Relaxed structures from a DFT study of Cr on Ge's site in GeO2 (P42/mnm)

They can include metastable forms and reference structures, such as a clean host or a free molecule. Learned potentials proposed many of the starting structures, and made any amorphous part.

A periodic cell (CrGe31O64, charge -2), relaxed in HSE06:
96
Lattice="0 8.8233 -5.7402 8.8233 0 -5.7402 -8.8233 0 -5.7402" pbc="T T T"
O 0.886 7.937 -15.68
O -1.368 7.456 -14.341
O 0.846 3.561 -12.919
O -0.86 5.264 -12.913
Ge -2.21 6.615 -12.921
Ge 2.204 6.62 -12.914
O -3.561 7.965 -12.913
O 0.854 7.97 -12.899
O 5.263 7.978 -12.92
O -1.353 3.06 -11.482
Ge -0.009 4.398 -11.482
O -3.062 5.762 -11.482
O 1.352 5.757 -11.482
O 7.424 7.429 -11.482
O -5.765 7.472 -11.482
O -1.36 7.465 -11.482
O 3.067 7.471 -11.482
Ge -4.427 8.816 -11.482
Ge 2.202 2.204 -10.061
O -0.86 5.264 -10.051
Ge 6.621 6.623 -10.061
O -3.561 7.965 -10.051
O 0.854 7.969 -10.064
Ge -2.17 2.171 -10.033
O -3.554 3.554 -10.048
O 0.845 3.56 -10.044
O 5.265 3.558 -10.046
O -5.27 5.271 -10.048
O 3.557 5.268 -10.046
Ge -2.21 6.615 -10.042
Ge 2.204 6.62 -10.05
Ge -6.654 6.654 -10.034
O 5.263 7.978 -10.044
O -0.888 0.888 -9.94
Ge -0.001 0.001 -8.635
O -3.093 1.369 -8.589
O 1.367 1.369 -8.601
O 5.731 1.369 -8.634
O -5.76 3.065 -8.606
O -1.369 3.093 -8.589
O 3.063 3.065 -8.618
O 7.455 3.093 -8.634
Ge -4.412 4.413 -8.617
Ge -0.001 4.413 -8.612
Ge 4.412 4.413 -8.607
O -7.456 5.732 -8.589
O 1.368 5.732 -8.634
O -3.065 5.76 -8.606
O 5.759 5.76 -8.617
O -5.732 7.457 -8.589
O -1.369 7.457 -8.622
O 3.091 7.457 -8.634
O 0.885 7.936 -7.283
O -5.264 0.847 -7.179
O -0.855 0.855 -7.159
O 3.56 0.86 -7.173
Ge -6.621 2.204 -7.162
Ge -2.205 2.205 -7.174
Ge 2.208 2.21 -7.181
Ge 6.653 2.171 -7.19
O -3.558 3.558 -7.178
O 0.858 3.561 -7.173
O 5.27 3.554 -7.175
O -5.266 5.267 -7.178
O -0.846 5.266 -7.179
O 3.553 5.271 -7.176
Ge -2.202 6.623 -7.162
Ge 2.17 6.654 -7.19
Cr -8.821 0.003 -5.741
Ge -0.001 0.001 -5.741
Ge 4.426 0.01 -5.742
O -7.428 1.399 -5.742
O -3.068 1.354 -5.742
O 1.358 1.359 -5.742
O 5.763 1.354 -5.742
O -5.738 3.088 -5.742
O -1.354 3.069 -5.742
O 3.061 3.063 -5.742
Ge -4.412 4.413 -5.742
Ge 0.009 4.427 -5.742
Ge 4.411 4.412 -5.742
O -3.087 5.738 -5.742
O 1.353 5.764 -5.742
O -5.265 0.847 -4.304
O -0.855 0.856 -4.324
O 3.56 0.861 -4.311
Ge -2.205 2.205 -4.309
Ge 2.208 2.21 -4.303
O 0.858 3.561 -4.31
O -0.846 5.266 -4.304
Ge -4.412 0.001 -2.872
Ge 4.411 0.001 -2.871
O 1.368 1.368 -2.882
Ge 0 4.413 -2.872
Ge -0.001 0.001 -2.848
O -0.888 0.888 -1.544

A periodic cell (CrGe31O64, charge -2, net moment 4 μB), relaxed in HSE06 with forces of up to 0.19 eV/Å left:
96
Lattice="0 8.8233 -5.7402 8.8233 0 -5.7402 -8.8233 0 -5.7402" pbc="T T T"
O 0.878 7.945 -15.72
O -1.357 7.468 -14.346
O 0.854 3.56 -12.919
O -0.858 5.269 -12.915
Ge -2.207 6.617 -12.919
Ge 2.205 6.618 -12.916
O -3.556 7.966 -12.915
O 0.857 7.966 -12.909
O 5.264 7.97 -12.919
O -1.353 3.064 -11.482
Ge -0.004 4.405 -11.482
O -3.064 5.761 -11.482
O 1.348 5.758 -11.482
O -5.762 7.472 -11.482
O -1.352 7.473 -11.482
O 3.065 7.476 -11.482
Ge -4.42 8.821 -11.482
Ge 2.204 2.205 -10.055
Ge 6.619 6.621 -10.054
O 0.857 7.966 -10.054
O -0.879 0.88 -9.979
Ge -2.189 2.189 -10.039
O -3.554 3.554 -10.047
O 0.853 3.559 -10.045
O 5.267 3.556 -10.048
O -5.271 5.272 -10.046
O -0.858 5.269 -10.048
O 3.555 5.269 -10.048
Ge -6.636 6.636 -10.039
Ge -2.208 6.617 -10.045
Ge 2.206 6.618 -10.048
O -3.557 7.966 -10.048
O 5.264 7.97 -10.045
Ge -0.001 0.001 -8.619
O -3.079 1.359 -8.602
O 1.356 1.357 -8.606
O 5.745 1.359 -8.621
O -5.76 3.065 -8.61
O -1.359 3.079 -8.602
O 3.063 3.065 -8.613
O 7.465 3.079 -8.621
Ge -4.412 4.413 -8.614
Ge -0.001 4.413 -8.612
Ge 4.411 4.413 -8.61
O -7.466 5.746 -8.602
O 1.358 5.745 -8.621
O -3.064 5.761 -8.61
O 5.759 5.76 -8.614
O -5.746 7.466 -8.602
O -1.358 7.468 -8.618
O 3.077 7.467 -8.621
O -5.265 0.856 -7.179
O -0.858 0.859 -7.169
O 3.555 0.859 -7.175
Ge -6.62 2.205 -7.169
Ge -2.207 2.207 -7.175
Ge 2.206 2.208 -7.178
Ge 6.634 2.189 -7.185
O -3.556 3.556 -7.176
O 0.857 3.556 -7.175
O 5.27 3.554 -7.177
O -5.268 5.269 -7.176
O -0.854 5.266 -7.179
O 3.553 5.272 -7.177
Ge -2.204 6.621 -7.169
Ge 2.188 6.636 -7.185
O 0.878 7.945 -7.244
Ge -0.001 0.001 -5.742
Ge 4.418 0.005 -5.742
O -3.066 1.35 -5.741
O -7.437 1.387 -5.742
O 1.351 1.352 -5.742
O 5.76 1.354 -5.742
O -5.748 3.078 -5.742
O -1.35 3.067 -5.742
O 3.062 3.064 -5.742
Ge -4.412 4.413 -5.742
Ge 0.003 4.42 -5.742
Ge 4.411 4.413 -5.742
O -3.076 5.748 -5.742
O 1.353 5.761 -5.742
O -1.387 7.438 -5.741
O -5.265 0.856 -4.304
O -0.858 0.859 -4.314
O 3.555 0.859 -4.308
Ge -2.207 2.207 -4.308
Ge 2.206 2.208 -4.305
O 0.857 3.556 -4.308
O -0.855 5.266 -4.304
Ge -4.412 0.001 -2.872
Ge -0.001 0.001 -2.864
Ge 4.411 0.001 -2.871
O 1.356 1.357 -2.877
Ge -0.001 4.413 -2.871
O -0.879 0.88 -1.504
Cr -0.001 0.001 -0.001

A periodic cell (CrGe31O64, charge +1, net moment 1 μB), relaxed in DD-RSH-CAM with forces of up to 0.22 eV/Å left:
96
Lattice="0 8.8233 -5.7402 8.8233 0 -5.7402 -8.8233 0 -5.7402" pbc="T T T"
O 0.847 7.976 -15.777
O -1.341 7.493 -14.364
Ge 0 4.411 -14.347
O 1.355 5.769 -14.344
O 3.054 7.468 -14.344
Ge 0.074 8.75 -14.272
O 0.843 3.551 -12.909
O -0.851 5.268 -12.915
Ge -2.208 6.622 -12.909
Ge 2.225 6.598 -12.906
O 0.877 7.946 -12.871
O -3.555 7.979 -12.92
O 5.272 7.98 -12.909
O 1.332 1.336 -11.479
O -1.363 3.052 -11.464
Ge 0.006 4.42 -11.48
O -3.068 5.772 -11.48
O 1.367 5.755 -11.474
O -5.771 7.469 -11.482
O -1.356 7.47 -11.477
O 3.069 7.457 -11.474
O 7.487 7.491 -11.479
Ge 4.404 8.818 -11.479
O -0.872 0.872 -10.024
Ge 2.217 2.209 -10.047
Ge -2.326 2.326 -10.044
O 0.845 3.548 -10.046
O -3.603 3.603 -10.046
O 5.269 3.554 -10.043
O -5.274 5.275 -10.043
O -0.853 5.259 -10.046
O 3.571 5.252 -10.046
Ge -6.608 6.608 -10.044
Ge -2.211 6.62 -10.045
Ge 2.212 6.611 -10.044
Ge 6.615 6.607 -10.047
O -3.563 7.976 -10.044
O 0.854 7.969 -10.048
O 5.275 7.978 -10.047
Ge 4.412 0.001 -8.607
O 1.331 1.341 -8.623
O -3.054 1.366 -8.626
O 5.769 1.353 -8.605
O 3.048 3.047 -8.607
O -5.77 3.067 -8.611
O -1.366 3.054 -8.626
O 7.471 3.054 -8.605
Ge -4.436 4.436 -8.594
Ge 0.005 4.419 -8.612
Ge 4.418 4.406 -8.616
O -3.066 5.77 -8.61
O 1.363 5.757 -8.617
O 5.777 5.775 -8.607
O -1.356 7.469 -8.612
O 3.066 7.461 -8.617
Ge 0.009 8.814 -8.621
Ge 4.405 8.818 -8.612
O -5.267 0.849 -7.176
O -0.832 0.832 -7.176
O 3.555 0.851 -7.175
Ge -6.616 2.206 -7.184
Ge -2.198 2.198 -7.174
Ge 2.201 2.208 -7.168
Ge 6.612 2.212 -7.175
O -3.562 3.562 -7.181
O 0.845 3.555 -7.18
O 5.257 3.567 -7.169
O -5.26 5.26 -7.159
O -0.848 5.267 -7.176
O 3.557 5.266 -7.19
Ge -2.206 6.616 -7.183
Ge 2.211 6.612 -7.182
O 0.87 7.954 -7.212
Ge 4.382 4.442 -5.756
Cr 0.032 8.792 -5.785
Ge -4.412 0 -5.741
Ge -0.002 0.002 -5.72
O -3.051 1.35 -5.742
O 1.354 1.356 -5.737
O 5.772 1.363 -5.724
O -5.771 3.047 -5.744
O -1.351 3.051 -5.742
O 3.051 3.068 -5.739
Ge -4.399 4.4 -5.733
Ge 0 4.412 -5.741
O -3.047 5.771 -5.744
O 1.354 5.77 -5.742
O -5.271 0.849 -4.306
O -0.848 0.848 -4.3
O 3.564 0.853 -4.306
Ge -2.201 2.201 -4.304
Ge 2.203 2.211 -4.305
O 0.848 3.563 -4.304
O -0.849 5.271 -4.306
O 1.355 1.356 -2.872
O -0.835 0.836 -1.436

A periodic cell (CrGe31O64, net moment 2 μB), relaxed in DD-RSH-CAM with forces of up to 0.15 eV/Å left:
96
Lattice="0 8.8233 -5.7402 8.8233 0 -5.7402 -8.8233 0 -5.7402" pbc="T T T"
O 0.854 7.969 -15.767
O -1.357 7.468 -14.35
O 0.847 3.556 -12.916
O -0.85 5.263 -12.917
Ge -2.207 6.618 -12.915
Ge 2.205 6.619 -12.916
O -3.562 7.974 -12.916
O 0.851 7.973 -12.912
O 5.267 7.977 -12.916
O -1.357 3.056 -11.482
Ge -0.002 4.41 -11.481
O -3.058 5.767 -11.481
O 1.356 5.766 -11.481
O -5.77 7.468 -11.482
O -1.357 7.469 -11.482
O 3.058 7.468 -11.481
O 0.85 7.973 -10.051
O -0.854 0.855 -10.029
Ge -2.205 2.205 -10.043
Ge 2.205 2.206 -10.047
O -3.562 3.561 -10.046
O 0.847 3.555 -10.048
O 5.26 3.563 -10.049
O -5.263 5.264 -10.046
O -0.851 5.263 -10.047
O 3.562 5.263 -10.048
Ge -6.62 6.62 -10.042
Ge -2.207 6.618 -10.048
Ge 2.205 6.619 -10.046
Ge 6.618 6.619 -10.046
O -3.562 7.974 -10.047
O 5.268 7.977 -10.048
Ge 0 0.001 -8.606
O -3.062 1.358 -8.608
O 1.357 1.358 -8.61
O -5.769 3.057 -8.611
O -1.358 3.063 -8.608
O 3.054 3.056 -8.612
O 7.466 3.064 -8.615
Ge -4.412 4.413 -8.612
Ge -0.001 4.413 -8.612
Ge 4.411 4.413 -8.611
O -7.466 5.763 -8.608
O -3.056 5.768 -8.611
O 1.357 5.762 -8.615
O 5.768 5.769 -8.612
O -5.762 7.467 -8.608
O -1.357 7.468 -8.613
O 3.061 7.468 -8.615
O -5.269 0.849 -7.176
O -0.851 0.852 -7.172
O 3.561 0.851 -7.177
Ge -6.619 2.206 -7.177
Ge -2.206 2.206 -7.177
Ge 2.206 2.207 -7.174
Ge 6.619 2.205 -7.182
O -3.563 3.563 -7.175
O 0.849 3.562 -7.177
O 5.262 3.562 -7.177
O -5.262 5.262 -7.175
O -0.848 5.269 -7.176
O 3.56 5.264 -7.177
Ge -2.205 6.62 -7.178
Ge 2.204 6.62 -7.181
O 0.853 7.97 -7.195
Ge -4.414 0 -5.742
Ge 0 0.001 -5.741
Ge 4.413 0.002 -5.741
O -7.482 1.343 -5.741
O -3.058 1.358 -5.741
O 1.355 1.356 -5.742
O 5.768 1.357 -5.742
O -5.771 3.054 -5.742
O -1.358 3.059 -5.742
O 3.057 3.059 -5.741
Ge -4.412 4.413 -5.741
Ge 0.001 4.415 -5.742
Ge 4.411 4.413 -5.742
O -3.053 5.772 -5.742
O 1.356 5.769 -5.742
O -1.343 7.482 -5.742
O -5.269 0.849 -4.308
O -0.852 0.853 -4.311
O 3.561 0.852 -4.307
Ge -2.206 2.207 -4.306
Ge 2.205 2.207 -4.309
O 0.85 3.562 -4.307
O -0.848 5.27 -4.308
Ge -4.412 0.001 -2.872
Ge -0.001 0.002 -2.877
Ge 4.411 0.001 -2.872
O -3.063 1.358 -2.875
O 1.356 1.358 -2.873
Ge 0 4.413 -2.872
O -0.856 0.856 -1.457
Cr 0 0.002 -0.002

A periodic cell (CrGe31O64, charge -1, net moment 3 μB), relaxed in DD-RSH-CAM with forces of up to 0.24 eV/Å left:
96
Lattice="0 8.8233 -5.7402 8.8233 0 -5.7402 -8.8233 0 -5.7402" pbc="T T T"
O 0.874 7.95 -15.71
O -1.367 7.458 -14.347
O 0.848 3.566 -12.919
O -0.854 5.263 -12.915
Ge -2.208 6.617 -12.917
Ge 2.205 6.618 -12.916
O -3.563 7.971 -12.915
O 0.851 7.973 -12.905
O 5.258 7.976 -12.919
O -1.356 3.054 -11.482
Ge -0.005 4.404 -11.482
O -3.059 5.766 -11.481
O 1.356 5.764 -11.481
O -5.771 7.469 -11.482
O -1.358 7.467 -11.482
O 3.059 7.468 -11.482
Ge -4.42 8.82 -11.482
Ge 2.207 2.208 -10.06
Ge 6.615 6.617 -10.059
O 0.851 7.972 -10.058
O -0.875 0.876 -9.97
Ge -2.186 2.186 -10.035
O -3.559 3.559 -10.048
O 0.847 3.565 -10.044
O 5.262 3.562 -10.045
O -5.266 5.267 -10.048
O -0.854 5.262 -10.049
O 3.561 5.263 -10.045
Ge -6.639 6.64 -10.035
Ge -2.208 6.617 -10.047
Ge 2.206 6.618 -10.047
O -3.563 7.971 -10.049
O 5.258 7.977 -10.044
Ge -0.001 0.001 -8.615
O -3.075 1.365 -8.599
O 1.366 1.367 -8.607
O 5.747 1.364 -8.624
O -5.766 3.059 -8.61
O -1.365 3.076 -8.598
O 3.057 3.059 -8.614
O 7.46 3.077 -8.624
Ge -4.412 4.413 -8.616
Ge -0.001 4.412 -8.612
Ge 4.411 4.413 -8.608
O -7.46 5.749 -8.599
O 1.363 5.748 -8.625
O -3.059 5.766 -8.61
O 5.765 5.766 -8.614
O -5.749 7.461 -8.599
O -1.366 7.458 -8.617
O 3.075 7.461 -8.624
O 0.874 7.949 -7.254
O -5.259 0.849 -7.179
O -0.852 0.853 -7.165
O 3.562 0.854 -7.175
Ge -6.617 2.208 -7.164
Ge -2.207 2.207 -7.175
Ge 2.207 2.208 -7.177
Ge 6.638 2.186 -7.19
O -3.562 3.562 -7.179
O 0.853 3.563 -7.174
O 5.265 3.558 -7.175
O -5.263 5.263 -7.179
O -0.848 5.26 -7.179
O 3.557 5.267 -7.176
Ge -2.208 6.617 -7.165
Ge 2.184 6.639 -7.189
Ge -0.001 0.001 -5.741
Ge 4.419 0.005 -5.741
O -7.43 1.395 -5.742
O -3.06 1.358 -5.741
O 1.357 1.359 -5.742
O 5.77 1.357 -5.742
O -5.746 3.079 -5.742
O -1.357 3.061 -5.741
O 3.057 3.059 -5.741
Ge -4.412 4.413 -5.742
Ge 0.003 4.421 -5.742
Ge 4.411 4.413 -5.742
O -3.078 5.746 -5.742
O 1.355 5.771 -5.742
O -1.395 7.43 -5.742
O -5.259 0.849 -4.304
O -0.852 0.853 -4.318
O 3.562 0.855 -4.309
Ge -2.207 2.207 -4.306
Ge 2.206 2.208 -4.306
O 0.853 3.563 -4.309
O -0.848 5.26 -4.304
Ge -4.412 0.001 -2.872
Ge -0.001 0.001 -2.869
Ge 4.411 0.001 -2.872
O 1.365 1.367 -2.876
Ge 0 4.413 -2.871
O -0.875 0.876 -1.513
Cr -0.001 0.001 -0.002

A periodic cell (CrGe31O64, charge -2), relaxed in DD-RSH-CAM:
96
Lattice="0 8.8233 -5.7402 8.8233 0 -5.7402 -8.8233 0 -5.7402" pbc="T T T"
O 0.892 7.934 -15.654
O -1.373 7.452 -14.342
O 0.843 3.565 -12.92
O -0.857 5.26 -12.912
Ge -2.21 6.615 -12.922
Ge 2.205 6.619 -12.914
O -3.565 7.968 -12.912
O 0.85 7.974 -12.897
O 5.258 7.979 -12.921
O 1.416 1.416 -11.478
O -1.351 3.051 -11.482
Ge -0.009 4.397 -11.481
O -3.059 5.766 -11.482
O 1.357 5.76 -11.482
O -5.774 7.474 -11.482
O -1.364 7.461 -11.482
O 3.063 7.467 -11.482
Ge -4.428 8.817 -11.481
Ge 2.208 2.209 -10.059
O -0.857 5.26 -10.052
Ge 6.617 6.619 -10.062
O -3.566 7.967 -10.052
O 0.849 7.973 -10.066
Ge -2.169 2.169 -10.031
O -3.557 3.557 -10.049
O 0.844 3.566 -10.043
O 5.263 3.562 -10.044
O -5.268 5.268 -10.049
O 3.56 5.264 -10.044
Ge -2.211 6.614 -10.043
Ge 2.205 6.619 -10.05
Ge -6.656 6.656 -10.031
O 5.259 7.98 -10.044
O -0.891 0.894 -9.915
Ge 0.001 0.003 -8.629
O -3.091 1.373 -8.589
O 1.374 1.376 -8.599
O 5.732 1.373 -8.634
O -5.762 3.063 -8.606
O -1.373 3.091 -8.589
O 3.063 3.065 -8.616
O 7.45 3.092 -8.635
Ge -4.413 4.412 -8.618
Ge -0.001 4.413 -8.612
Ge 4.412 4.414 -8.606
O -7.452 5.734 -8.589
O 1.372 5.734 -8.634
O -3.064 5.761 -8.608
O 5.761 5.762 -8.617
O -1.376 7.45 -8.623
O -5.734 7.452 -8.589
O 3.09 7.452 -8.635
O 0.888 7.931 -7.309
O -5.26 0.845 -7.18
O -0.851 0.852 -7.157
O 3.564 0.858 -7.172
Ge -6.617 2.208 -7.161
Ge -2.206 2.206 -7.174
Ge 2.209 2.211 -7.18
Ge 6.655 2.17 -7.193
O -3.561 3.561 -7.179
O 0.856 3.565 -7.172
O 5.267 3.558 -7.174
O -5.264 5.264 -7.18
O -0.845 5.26 -7.181
O 3.556 5.269 -7.175
Ge -2.208 6.617 -7.163
Ge 2.168 6.657 -7.193
Ge -0.001 0.001 -5.742
Ge 4.427 0.009 -5.742
O -3.064 1.358 -5.742
O 1.362 1.364 -5.741
O 5.772 1.352 -5.742
O -5.733 3.092 -5.741
O -1.358 3.065 -5.742
O 3.058 3.06 -5.741
Ge -4.412 4.413 -5.742
Ge 0.007 4.428 -5.742
Ge 4.411 4.412 -5.742
O -3.091 5.733 -5.742
O 1.35 5.774 -5.742
O -1.415 7.409 -5.745
O -5.259 0.846 -4.302
O -0.852 0.851 -4.327
O 3.564 0.857 -4.311
Ge -2.206 2.206 -4.309
Ge 2.208 2.21 -4.302
O 0.856 3.565 -4.311
O -0.845 5.261 -4.303
Ge -4.412 0.001 -2.871
Ge -0.003 -0.001 -2.855
Ge 4.411 0.001 -2.872
O 1.372 1.374 -2.882
Ge 0 4.413 -2.872
O -0.894 0.89 -1.568
Cr 0.001 0.003 -0.001

A periodic cell (CrGe31O64, charge -2, net moment 2 μB), relaxed in DD-RSH-CAM with forces of up to 0.16 eV/Å left:
96
Lattice="0 8.8233 -5.7402 8.8233 0 -5.7402 -8.8233 0 -5.7402" pbc="T T T"
O 0.874 7.95 -15.711
O -1.362 7.463 -14.346
O 0.852 3.562 -12.919
O -0.857 5.262 -12.915
Ge -2.207 6.619 -12.919
Ge 2.208 6.616 -12.913
O -3.563 7.968 -12.915
O 0.854 7.97 -12.906
O 5.261 7.972 -12.919
O -1.352 3.053 -11.482
Ge -0.007 4.404 -11.482
O -3.06 5.765 -11.482
O 1.352 5.76 -11.482
O -5.772 7.473 -11.482
O -1.356 7.469 -11.482
O 3.064 7.472 -11.482
Ge -4.421 8.818 -11.482
Ge 2.208 2.209 -10.053
Ge 2.208 6.616 -10.05
Ge 6.615 6.616 -10.053
O 0.854 7.97 -10.057
O -0.875 0.876 -9.971
Ge -2.184 2.184 -10.034
O -3.555 3.555 -10.049
O 0.851 3.562 -10.045
O 5.264 3.56 -10.046
O -5.27 5.27 -10.049
O -0.857 5.262 -10.048
O 3.559 5.265 -10.046
Ge -6.641 6.641 -10.034
Ge -2.207 6.618 -10.045
O -3.563 7.968 -10.048
O 5.261 7.972 -10.045
Ge 0 0.001 -8.612
O -3.077 1.362 -8.599
O 1.361 1.363 -8.605
O 5.747 1.362 -8.625
O -5.762 3.063 -8.611
O -1.362 3.077 -8.599
O 3.062 3.063 -8.612
O 7.462 3.077 -8.625
Ge -4.412 4.413 -8.617
Ge -0.001 4.413 -8.612
Ge 4.411 4.413 -8.607
O -7.463 5.748 -8.599
O 1.361 5.748 -8.625
O -3.063 5.762 -8.611
O 5.76 5.762 -8.612
O -5.748 7.463 -8.599
O -1.362 7.463 -8.618
O 3.076 7.463 -8.625
O 0.874 7.95 -7.253
O -5.262 0.853 -7.178
O -0.855 0.856 -7.166
O 3.562 0.857 -7.175
Ge -6.616 2.209 -7.17
Ge -2.209 2.209 -7.173
Ge 2.205 2.207 -7.178
Ge 6.639 2.184 -7.19
O -3.56 3.56 -7.178
O 0.856 3.563 -7.175
O 5.268 3.555 -7.175
O -5.265 5.265 -7.178
O -0.853 5.263 -7.178
O 3.554 5.27 -7.175
Ge -2.209 6.616 -7.17
Ge 2.183 6.641 -7.19
Ge -0.001 0.001 -5.742
Ge 4.42 0.007 -5.742
O -7.429 1.396 -5.741
O -3.065 1.353 -5.742
O 1.355 1.357 -5.742
O 5.771 1.353 -5.742
O -5.746 3.079 -5.742
O -1.353 3.066 -5.742
O 3.059 3.06 -5.741
Ge -4.412 4.413 -5.742
Ge 0.005 4.422 -5.742
Ge 4.411 4.413 -5.742
O -3.078 5.747 -5.742
O 1.351 5.773 -5.742
O -1.396 7.429 -5.742
O -5.262 0.853 -4.304
O -0.855 0.856 -4.317
O 3.562 0.857 -4.308
Ge -2.209 2.209 -4.31
Ge 2.205 2.207 -4.305
O 0.855 3.563 -4.308
O -0.853 5.263 -4.304
Ge -4.412 0.001 -2.872
Ge -0.001 0.001 -2.871
Ge 4.411 0.001 -2.872
O 1.361 1.363 -2.878
Ge -0.001 4.413 -2.872
O -0.875 0.876 -1.512
Cr -0.001 0.001 -0.002

A periodic cell (CrGe31O64, charge -2, net moment 4 μB), relaxed in DD-RSH-CAM:
96
Lattice="0 8.8233 -5.7402 8.8233 0 -5.7402 -8.8233 0 -5.7402" pbc="T T T"
O 0.874 7.949 -15.716
O -1.362 7.463 -14.348
O 0.851 3.562 -12.92
O -0.856 5.264 -12.915
Ge -2.208 6.617 -12.92
Ge 2.205 6.619 -12.915
O -3.561 7.969 -12.915
O 0.853 7.971 -12.908
O 5.262 7.973 -12.919
O -1.349 3.054 -11.482
Ge -0.004 4.405 -11.482
O -3.06 5.765 -11.482
O 1.352 5.761 -11.482
O -5.772 7.476 -11.482
O -1.357 7.469 -11.482
O 3.062 7.472 -11.482
Ge -4.42 8.821 -11.482
Ge 2.208 2.209 -10.057
Ge 6.615 6.616 -10.056
O 0.853 7.971 -10.055
O -0.875 0.876 -9.975
Ge -2.186 2.186 -10.037
O -3.555 3.555 -10.048
O 0.85 3.562 -10.044
O 5.264 3.559 -10.046
O -5.269 5.27 -10.048
O -0.856 5.264 -10.049
O 3.558 5.266 -10.046
Ge -6.639 6.639 -10.037
Ge -2.208 6.617 -10.043
Ge 2.205 6.619 -10.049
O -3.561 7.968 -10.049
O 5.262 7.973 -10.044
Ge 0 0.001 -8.616
O -3.076 1.362 -8.601
O 1.361 1.362 -8.608
O 5.748 1.363 -8.623
O -5.762 3.063 -8.609
O -1.362 3.077 -8.601
O 3.061 3.063 -8.614
O 7.461 3.076 -8.623
Ge -4.412 4.413 -8.616
Ge -0.001 4.413 -8.612
Ge 4.411 4.413 -8.607
O -7.462 5.749 -8.601
O 1.361 5.749 -8.623
O -3.062 5.762 -8.609
O 5.761 5.763 -8.614
O -5.749 7.463 -8.601
O -1.362 7.463 -8.615
O 3.075 7.463 -8.623
O -5.263 0.852 -7.179
O -0.854 0.854 -7.168
O 3.56 0.857 -7.175
Ge -6.616 2.209 -7.167
Ge -2.207 2.207 -7.174
Ge 2.207 2.208 -7.18
Ge 6.638 2.186 -7.187
O -3.559 3.559 -7.178
O 0.855 3.561 -7.174
O 5.268 3.555 -7.176
O -5.265 5.266 -7.178
O -0.851 5.264 -7.179
O 3.554 5.27 -7.176
Ge -2.209 6.616 -7.167
Ge 2.184 6.639 -7.187
O 0.874 7.949 -7.248
Ge -0.001 0.001 -5.742
Ge 4.419 0.004 -5.742
O 5.77 1.349 -5.742
O -7.432 1.393 -5.742
O -3.063 1.354 -5.742
O 1.355 1.357 -5.742
O -5.745 3.08 -5.742
O -1.353 3.064 -5.742
O 3.059 3.061 -5.742
Ge -4.412 4.413 -5.742
Ge 0.002 4.42 -5.742
Ge 4.411 4.413 -5.742
O -3.079 5.745 -5.742
O 1.348 5.772 -5.741
O -1.393 7.433 -5.742
O -5.263 0.852 -4.304
O -0.854 0.855 -4.315
O 3.56 0.857 -4.309
Ge -2.206 2.207 -4.309
Ge 2.207 2.208 -4.303
O 0.855 3.561 -4.309
O -0.852 5.264 -4.304
Ge -4.412 0.001 -2.872
Ge 0 0.001 -2.867
Ge 4.411 0.001 -2.872
O 1.361 1.362 -2.875
Ge -0.001 4.413 -2.872
O -0.875 0.876 -1.508
Cr -0.001 0.001 -0.002
